Computed values

crystal & space group & theory & volume [Å³ per atom] & lab value \\
\hline
IrCoGe4 & P4/mmm & r2SCAN+rVV10 & 15.8 & - \\
ZnSe & Pmmn, no. 59 & Stillinger-Weber (force field) & 26.9 & ZnSe (F-43m): volume = 22.76 Å³/atom (diffraction) \\
trirutile Cr$_{2}$TeO$_{6}$ & - & hybrid DFT (HSE06) & 10.3 & volume = 10.35 Å³/atom (diffraction) \\
Ti6AlCdP & P-62c & PET-OMat-S (machine-learned potential) & 17.0 & - \\
SrPt2Zn4 & P42/mnm & SevenNet-l3i5 (machine-learned potential) & 18.5 & - \\
Zn$_{6}$AuCuIr$_{4}$ & C2/m, no. 12 & DFT (r2SCAN) & 13.7 & - \\
CoNdAsO & P4/nmm, no. 129 & DFT (r2SCAN) & 16.6 & - \\
PdZr$_{2}$Si$_{2}$ & Immm, no. 71 & SevenNet-0 (machine-learned potential) & 17.2 & - \\
WTi$_{2}$P$_{2}$ & P4/mbm, no. 127 & DFT-PBEsol & 13.8 & - \\
W$_{4}$Ta & I4/m, no. 87 & DFT-PBEsol & 16.0 & - \\
SrLi$_{2}$PH & Cmcm, no. 63 & DFT-PBEsol & 15.8 & - \\
PdV$_{5}$ & C2/m, no. 12 & SevenNet-l3i5 (machine-learned potential) & 13.8 & - \\
Bi$_{2}$GaIn$_{8}$ & Immm, no. 71 & PET-OMAD-S (machine-learned potential) & 26.8 & - \\
Nb$_{3}$Se & Pm-3n, no. 223 & PET-OMAD-S (machine-learned potential) & 16.6 & - \\
Y2C3N6 & R-3c & hybrid DFT (HSE06) & 16.2 & - \\
CrZr$_{2}$N$_{3}$ & Immm, no. 71 & DFT (r2SCAN) & 11.2 & - \\